Calculated properties

SnIn6 (R-3) by DFT (r2SCAN) → average partial charge on indium by Bader partitioning 0.02 e, average partial charge on tin by Bader partitioning -0.10 e
In4S3 (Pnnm) by r2SCAN with spin–orbit coupling → band gap E_g including spin-orbit coupling (r2SCAN) 0.78 eV
orthorhombic bismuth metasilicate (Cmc2_1) by DFT (r2SCAN) → linear pressure coefficient of E_g 16.8 meV/GPa, calculated volume deformation potential of the band gap a_V -1.26 eV, calculated V(∂E_g^dir/∂V) -1.26 eV, modulus of hydrostatic compression 74.8 GPa [observed: Bi2SiO5 (monoclinic ferroelectric, Cc): bulk modulus 69 GPa (300 K, high-pressure synchrotron powder XRD)]
Cr4MnMgSe8 (F-43m) by DFT (r2SCAN) → magnetization M 1.21 μ_B/atom